With DD-r2SCANH, we obtain for LiNbO3-type O3SnZn a calculated minimum direct band gap of 4.133 eV. As measured, O3SnZn (R3c) has a band gap of 3.4 eV.

Calculations on AuInNi2Sn2 [P-4m2] with DFT (r2SCAN) yield a volume per atom of 18.8 Å^3/atom.

Calculations on Ga4Mn [Im-3m] (+2% biaxial strain in the (111) plane, other dimensions held) with hybrid DFT (HSE06) yield a magnetization M of 0.00 Bohr magnetons per atom.

Calculations on HfO8Si2Sn [P2/m] (on the lattice of SnGeSi2O8) with hybrid DFT (HSE06) yield a calculated energy gap of 3.98 eV.

Calculations on ScCN2F [Cmcm] with DFT (r2SCAN) yield a ΔHf of -1.73 eV atom⁻¹.

Calculations on fct FePt with WC yield a mean density of states in a window of roughly ±0.2 eV centred on EF of 0.634 states/eV per atom, a mean Fermi velocity ⟨vF⟩ of 5.063 10⁵ m/s, a spin polarisation of the electronic states near the Fermi level of -33.57 % and a largest single-site spin moment (m_max) of 2.868 μB. Experimentally, it has an ordered moment of 2.8 μB (for Fe, by neutron diffraction, on a bulk sample).

With MACE-MPA-0 (machine-learned potential), we obtain for CuGaPd2 [Fm-3m] a volume per atom of 14.1 Å^3/atom.

Calculations on Rb4Sb2Zn [R-3m] with DFT (PBEsol) yield an elastic modulus C33 of 30.95 GPa, an elastic modulus C44 of 2.62 GPa, a Poisson's ratio (Voigt–Reuss–Hill average) of 0.316, an aggregate compressional wave velocity VP of 2.396 km s⁻¹, an aggregate shear-wave velocity VS of 1.243 km s⁻¹ and a θD from elastic constants of 115.6 K.

Calculations on MoN2Zr [P312] with PET-OMat-S (machine-learned potential) yield an elastic modulus C44 of 164.6 GPa, a Poisson's ratio (Voigt–Reuss–Hill average) of 0.287, an aggregate compressional wave velocity VP of 7.469 km s⁻¹, an aggregate shear-wave velocity VS of 4.080 km s⁻¹ and a θD from elastic constants of 605.2 K.

Calculations on Ca4LaMg [P4/mmm] (on the lattice of SrCa4Mg) with DFT (PBEsol) yield a mean density of states in a window of roughly ±0.2 eV centred on EF of 1.638 states/eV per atom, a direction-averaged ωp of 2.706 eV, an in-plane Drude plasma frequency of 3.099 eV, a Drude plasma energy ħω_p along the c axis of 1.660 eV, an orientationally averaged ρλ figure of merit of 20.69 10⁻¹⁶ Ω m² and a product of resistivity and electron mean free path in the ab plane of 16.70 10⁻¹⁶ Ω m².

With r2SCAN+SOC, we obtain for Au2CNV4 [P-3m1] a calculated energy gap of 0.00 eV.

With hybrid DFT (HSE06), we obtain for Sn4S2SeTe [P4mm] (on the lattice of Pb4S2SeTe) a calculated energy gap of 0.46 eV.

With DFT (PBEsol), we obtain for YSc5AlN7 [R3m] (-1% uniaxial strain along [1-100]) (remark: without LO-TO splitting) a highest-frequency Γ mode without LO–TO splitting of 666 cm-1.

With TM, we obtain for NbRuTiW [Pmmm] a mean density of states in a window of roughly ±0.2 eV centred on EF of 0.578 states/eV per atom and a mean Fermi velocity ⟨vF⟩ of 4.704 10⁵ m/s.

With BEEF-vdW, we obtain for F3Li3MoS3 [R3] a volume per atom of 15.8 Å^3/atom.

With DFT (PBEsol), we obtain for GeLa2Ru2Si [P4mm] (at 2 GPa) a volume per atom of 20.6 Å^3/atom.

With GFN1-xTB (tight binding), we obtain for C6PbSi5 [Pmm2] a harmonic mean of the directional hole effective masses of 1.344 mₑ, a Hill shear modulus of 120.5 GPa, a Young's modulus (Voigt–Reuss–Hill average) of 297.6 GPa, a Poisson's ratio (Voigt–Reuss–Hill average) of 0.234 and an aggregate compressional wave velocity VP of 8.488 km s⁻¹.

Calculations on CuSiPS [R3m] with DFT (r2SCAN) yield a volume per atom of 17.7 Å^3/atom.

With vdW-DF2, we obtain for AuIrTi4 [P4/mmm] a ΔHf of -0.53 eV atom⁻¹.

With DFT (r2SCAN), we obtain for GaLi3 [Fm-3m] (at 3 GPa) (remark: without LO-TO splitting) a highest-frequency Γ mode without LO–TO splitting of 424 cm-1.

With DFT (PBEsol), we obtain for Na2NiSnTe4 [I-4] a lowest optical-branch frequency at the BZ center (negative for an imaginary mode) of -42.01 cm-1.

Calculations on SrPtSb-type AsBaPt with RPA@r2SCAN yield a ΔHf of -1.05 eV atom⁻¹.

Calculations on Cd2Hg2MgS6Zn [Cm] (-3% biaxial strain in the (001) plane) with AM05+U yield a calculated minimum direct band gap of 0.853 eV.

Calculations on GaCu3 [Pm-3m] with LAK yield a volume per atom of 12.9 Å^3/atom.

Calculations on θ-Al2O3 (-2% biaxial strain in the (001) plane) with PET-MAD-S 1.6 (machine-learned potential) yield a volume per atom of 9.1 Å^3/atom. In experiments on unstrained Al2O3 (C2/m), the volume is 9.37 Å³/atom (diffraction).

With DFT (r2SCAN), we obtain for PbTe2 [Pa-3] a volume per atom of 38.7 Å^3/atom.

Calculations on InLiPdTi [F-43m] with DFT-LDA yield a harmonic mean of the directional hole effective masses of 1.043 mₑ.

Calculations on Ti [P6/mmm] (-0.75% uniaxial strain along [0001]) with DFT-LDA (remark: without LO-TO splitting) yield a highest-frequency Γ mode without LO–TO splitting of 222 cm-1.

Calculations on Ga6P3SbAs2 [Cm] with PET-MAD-S 1.6 (machine-learned potential) yield an aggregate compressional wave velocity VP of 5.085 km s⁻¹, an aggregate shear-wave velocity VS of 2.989 km s⁻¹ and a θD from elastic constants of 349.8 K.

With SOGGA, we obtain for Ga4In2N4PSb [Cm] a volume per atom of 15.7 Å^3/atom.

With DFT (PBEsol), we obtain for K3SSc3Se2Te3 [Cm] (remark: without LO-TO splitting) a highest-frequency Γ mode without LO–TO splitting of 271 cm-1.

Calculations on Cs2Pd2RbS4Tl [Cm] (+1.12% shear strain between [001] and [010]) with DD-RSH-CAM yield a calculated minimum direct band gap of 2.833 eV.